DFT results

antifluorite magnesium stannide / DFT-PBEsol / longitudinal speed of sound in a polycrystal: 4.781 km/s / transverse speed of sound in a polycrystal: 2.826 km/s / elastic Debye temperature: 316.9 K [lab value: Debye temperature = 240 K]
body-centered cubic tungsten / SevenNet-l3i5 (machine-learned potential) / longitudinal speed of sound in a polycrystal: 4.847 km/s / transverse speed of sound in a polycrystal: 2.192 km/s / elastic Debye temperature: 290.8 K [lab value: longitudinal speed of sound = 5.22 km/s (ultrasonic), transverse speed of sound = 2.89 km/s (polycrystal, 295 K), Debye temperature = 400 K (compiled low-temperature limit)]
TaRuO$_4$ (Cmmm, orthorhombic) / DFT-PBE / longitudinal speed of sound in a polycrystal: 6.297 km/s / transverse speed of sound in a polycrystal: 3.019 km/s / elastic Debye temperature: 447.6 K
Mg$_3$PCl$_3$ (Pm$\bar{3}$m, cubic) / PET-OMat-S (machine-learned potential) / longitudinal speed of sound in a polycrystal: 6.486 km/s / transverse speed of sound in a polycrystal: 3.844 km/s / elastic Debye temperature: 462.7 K
zinc-blende ZnS (F$\bar{4}$3m, cubic) / MACE-MPA-0 (machine-learned potential) / longitudinal speed of sound in a polycrystal: 5.295 km/s / transverse speed of sound in a polycrystal: 2.783 km/s / elastic Debye temperature: 340.1 K [lab value: longitudinal speed of sound = 5.36 km/s (sphalerite), transverse speed of sound = 2.56 km/s (sphalerite), Debye temperature = 350 K (zinc blende, from elastic constants)]
Cs$_2$LiGaCl$_6$ (Fm$\bar{3}$m, cubic) / SevenNet-0 (machine-learned potential) / longitudinal speed of sound in a polycrystal: 3.055 km/s / transverse speed of sound in a polycrystal: 1.504 km/s / elastic Debye temperature: 167.4 K
sodium hexafluorophosphate (Fm$\bar{3}$m, cubic) / PET-OMAD-S (machine-learned potential) / longitudinal speed of sound in a polycrystal: 3.913 km/s / transverse speed of sound in a polycrystal: 2.035 km/s / elastic Debye temperature: 273.6 K
Ba4Sn3PbO12 (Im-3m) / SevenNet-0 (machine-learned potential) / longitudinal speed of sound in a polycrystal: 5.597 km/s / transverse speed of sound in a polycrystal: 3.242 km/s / elastic Debye temperature: 433.0 K